When CdZnSc4O8 in F-43m is calculated with DFT (PBEsol), the wavenumber of the lowest-lying optical phonon at the Brillouin zone centre (negative if imaginary) is 115.9 cm⁻¹, the one-third of the trace of the high-frequency dielectric tensor is 4.579, the orientationally averaged refractive index in the long-wavelength limit is 2.140 and the birefringence (n_e − n_o) is 0.000.
We ran PBE+D4 on Na3As-type Rb3As in P63/mmc and found that its computed band-gap energy is 0.00 eV.
We ran r2SCAN meta-GGA on ordered Ga0.5Al0.5Sb in P3m1 and found that its computed band-gap energy is 0.51 eV.
We ran HSE03 on ordered ZnSe0.5Te0.5 in R3m and found that its computed direct band gap is 1.259 eV. Experimentally, ZnSe0.5Te0.5 (alloy, F-43m) has a band gap of 2.3 eV.
When beta-quartz GeO2 in P6222 is calculated with r2SCAN meta-GGA (remark: doubtful: it includes the strain energy of another functional's geometry), the formation energy is -1.64 eV/atom. Experiment gives GeO2 (amorphous) a formation enthalpy of -128.4 kcal/mol (298 K).
We ran DFT (PBE) on PbSn2P2 in P-4m2 and found that its density ρ is 6.593 g/cm³, its mean NN distance is 2.833 angstrom, its lattice parameter along the a axis is 3.998 angstrom, its unit-cell edge length c is 7.981 angstrom and its average nearest-neighbor distance at the 5-coordinate Sn site is 2.821 angstrom.
When SbTaBi2I2 in P-6m2 is calculated with PBE+D3(BJ), the density ρ is 9.469 g/cm³, the mean NN distance is 3.072 angstrom, the lattice parameter along the a axis is 3.590 angstrom, the unit-cell edge length c is 15.31 angstrom and the average nearest-neighbor distance at the 4-coordinate Bi site is 3.141 angstrom.
We ran DFT (PBE) on a free-standing 2D crystal of MoSSe (uniaxial Δa/a_0 = +1.2%, with a the shortest lattice vector) and found that its strain energy E_s is 1.362 meV per atom and its 2D uniaxial stress σ (positive in tension) is 1.289 N/m.
We ran r2SCAN meta-GGA on NiO in P42/mmc (+1% uniaxial strain along [100]) and found that its cell volume per atom is 9.7 Å^3/atom. Experimentally, unstrained NiO (Fm-3m) has a volume of 9.11 Å³/atom (diffraction).
When ordered GaP0.75Sb0.25 in Amm2 is calculated with MACE-MPA-0 (machine-learned potential), the cell volume per atom is 22.9 Å^3/atom.
We ran r2SCAN meta-GGA on ZrHf2C3 in I4/mmm (same cell size and shape as Hf2TiC3) and found that its density of states N(E) averaged over approximately E_F ± 0.2 eV is 0.117 states/eV per atom.
When Al2InScN4 in I-4 (biaxially strained by -3% in the (001) plane) is calculated with DFT (PBEsol) (remark: without LO-TO splitting), the top zone-centre optical mode is 700 cm⁻¹.
When CaB2PtO6 in R-3 is calculated with SCAN, the electron effective mass is 2.40 m₀.
We ran PET-MAD-S 1.6 (machine-learned potential) on Ti2HfN3 in I4/mmm (biaxially strained by +2.25% in the (001) plane) and found that its cell volume per atom is 10.8 Å^3/atom.
We ran GFN1-xTB (tight binding) on Ti4C3N in R-3m (biaxially strained by -2% in the (0001) plane) and found that its cell volume per atom is 9.4 Å^3/atom.
When CaReSbBi in I4/mmm is calculated with DFT (PBE), the cell volume per atom is 25.2 Å^3/atom.
When CuAu-ordered AlGaAs2 in P-4m2 is calculated with GFN1-xTB (tight binding), the wavenumber of the lowest-lying optical phonon at the Brillouin zone centre (negative if imaginary) is 57.49 cm⁻¹.
We ran DFT (PBE) on a free-standing 2D crystal of BiSbSe3 and found that its IP is 5.41 eV.
We ran DFT (PBE) on ordered CdS0.75Se0.25 in P3m1 and found that its density ρ is 4.845 g/cm³, its mean NN distance is 2.574 angstrom, its lattice parameter along the a axis is 4.230 angstrom, its unit-cell edge length c is 27.64 angstrom and its average nearest-neighbor distance at the 4-coordinate Cd site is 2.591 angstrom.
We ran DFT (PBE) on Al3InSc4N8 in C2/m (+1% strain applied along the [100] axis) and found that its electron effective mass is 0.47 m₀.
We ran Stillinger-Weber (force field) on Zn4TeSeS2 in Cm and found that its cell volume per atom is 22.9 Å^3/atom.
We ran AM05 on HfZr2O6 in P-3m1 (at 5 GPa) and found that its electron effective mass is 0.84 m₀.
We ran GW (G₀W₀@PBEsol) on AlInY3N5 in Cm and found that its computed band-gap energy is 2.09 eV.
When Zr2LaKO6 in P4/mmm is calculated with DFT (PBE), the stiffness matrix element C33 is 319.5 GPa, the stiffness matrix element C44 is 68.07 GPa, the Poisson's ratio from the Hill-averaged bulk and shear moduli is 0.273, the longitudinal sound speed in the polycrystalline material is 7.087 km s⁻¹, the S-wave velocity of the polycrystalline material is 3.958 km s⁻¹ and the Debye temperature from elastic wave velocities is 539.9 K.
When ThPt2Si2 in P4/nmm is calculated with optB86b-vdW, the density of states N(E) averaged over approximately E_F ± 0.2 eV is 0.332 states/eV per atom.
When a sheet of BiSb3S6 (on the lattice of BiSb3Se6) is calculated with DFT (PBEsol) (remark: doubtful), the IP is 6.00 eV.
We ran DFT (PBEsol) on LaP5 in P21/m (biaxially strained by -0.75% in the (001) plane) (remark: doubtful: this method may have relaxed the cell to another structure than the given one) and found that its strain energy E_s is 1.117 meV per atom and its half-trace of the in-plane stress tensor (compression negative) is -1.194 GPa.
When MgW in Cmmm (+1.5% biaxial strain in the (001) plane) is calculated with DFT (PBE), the cell volume per atom is 17.6 Å^3/atom. When unstrained MgW (P2/c) is measured, the volume is 32.58 Å³/atom (diffraction).
We ran DFT-LDA on NiPtGeSi in Pmn21 and found that its density of states at the Fermi level is 0.311 states/eV per atom.
We ran DFT (PBEsol) on β-GaN and found that its energy relative to wurtzite is 7.35 meV per atom, its Voigt–Reuss–Hill shear modulus is 103.7 GPa, its E_VRH is 262.1 GPa, its Poisson's ratio from the Hill-averaged bulk and shear moduli is 0.264, its Vickers hardness (empirical model) is 15.66 GPa and its longitudinal sound speed in the polycrystalline material is 7.328 km s⁻¹. When GaN (F-43m) is measured, the Knoop hardness is 1830 kgf/mm², or 17.95 GPa (zincblende). When GaN (F-43m) is measured, the Young's modulus is 293 GPa (film, Berkovich nanoindentation). When GaN (P63mc) is measured, the Poisson's ratio is 0.18 (single crystal, 298 K) and the longitudinal speed of sound is 7.8 km/s (from the single-crystal elastic constants). When GaN (wurtzite, P63mc) is measured, the shear modulus is 121 GPa (single crystal, indentation).
When AlGaAsSb in Pmm2 is calculated with MACE-MPA-0 (machine-learned potential), the wavenumber of the lowest-lying optical phonon at the Brillouin zone centre (negative if imaginary) is 70.14 cm⁻¹.
We ran DFT (PBE) on Nb2CoB2 in P4/mnc and found that its magnetic moment is 0.30 μ_B/atom.